First-principles data

Ge-site Bi (BiGe) in ordered Ge$_{0.25}$Si$_{0.75}$O$_{2}$ (space group Immm, No. 71) (1 out of 4) was studied in B3LYP (remark: doubtful), where its total magnetization of the cell equals 1 μ_B.
Within DFT-PBE, In-site Hf (HfIn) in In$_{2}$GeSiO$_{7}$ (space group Cm, No. 8) (1 out of 8) is found to have a unit-cell parameter a of 6.838 Å, a unit cell dimension b of 8.841 Å, a cell length c of 4.887 Å, a doped-site bond distance d$_{avg}$, averaged over the 6 nearest neighbours of 2.109 Å and a ΔV/V (per-atom volumes) of 1.256 %.
Within DFT-r2SCAN, ordered Hf$_{0.5}$Zr$_{0.5}$GeO$_{4}$ (space group I-4, No. 82) is found to have an enthalpy of formation of -2.88 eV per atom.
The (111) surface of Au (space group Fm-3m) (9.4 Å film) was studied in DFT-PBEsol, where its calculated E$_{gap}$ equals 0.00 eV. As measured, bulk Au (Fm-3m) has a band gap of 0 eV (a metal, no gap).